{"compound": "Zn4SeS2Te", "space_group": "Amm2, No. 38", "method": "Stillinger-Weber (force field)", "bulk modulus [GPa]": 86}
{"compound": "anatase-type SnO2", "space_group": "I41/amd", "experimental value": "SnO2 (P42/mnm): volume = 11.91 Å³/atom (diffraction)", "method": "rigid-ion Morse (force field)", "average volume per atom [Å^3/atom]": 13.2}
{"compound": "GaAl2P3(11-20) slab", "space_group": "P3m1, No. 156", "system": "7.7 Å film", "method": "PBEsol", "conduction band minimum below the vacuum level [eV]": 4.40}
{"compound": "C54-TiSi2(001) slab", "system": "6.3 Å film", "experimental value": "TiSi2 (Fddd): work function = 3.95 eV", "method": "PBE", "WF [eV]": 3.83}
{"compound": "ZrN(10-10) slab", "space_group": "P6_3/mmc, No. 194", "system": "11.0 Å film", "method": "r2SCAN", "remark": "doubtful: it includes the strain energy of another functional's geometry", "surface energy γ [J m-2]": 2.22}
{"compound": "Co2Pd2Ag5Sn3", "space_group": "P3m1, No. 156", "method": "LDA", "remark": "doubtful: it includes the strain energy of another functional's geometry", "ΔHf [eV atom⁻¹]": -0.01}
{"compound": "YSc2AlN4", "space_group": "P2/m, No. 10", "system": "neutral Al-site vacancy (V_Al), 32-atom cell, from the pure elements", "method": "LDA", "formation energy [eV]": 6.89}
{"compound": "ThNi2P2", "space_group": "P4/nmm, No. 129", "method": "PBEsol", "ΔHf [eV atom⁻¹]": -1.12}
{"compound": "Ta2NbSi6(001) slab", "space_group": "C222, No. 21", "system": "13.1 Å film", "method": "PBEsol", "WF [eV]": 4.23}
{"compound": "K4Na4AsPCl2", "space_group": "Pm, No. 6", "system": "Se on the Cl site (Se_Cl) (site 2 of 2), 1 in 4", "method": "r2SCAN", "calculated largest energy gap near the Fermi level [eV]": 0.627, "calculated E_LUMO − E_HOMO [eV]": 0.000}
{"compound": "Ni(111) slab", "space_group": "Fm-3m, No. 225", "system": "7.9 Å film", "method": "LDA", "electronic DOS in a window of about ±0.2 eV centered on the Fermi energy [states/eV per atom]": 1.733, "spin polarization near the Fermi level [%]": -80.73, "largest on-site spin moment [μB]": 0.682}
{"compound": "Hf2TiCN2(10-10) slab", "space_group": "P-3m1, No. 164", "system": "11.0 Å film", "method": "PBEsol", "WF [eV]": 3.73}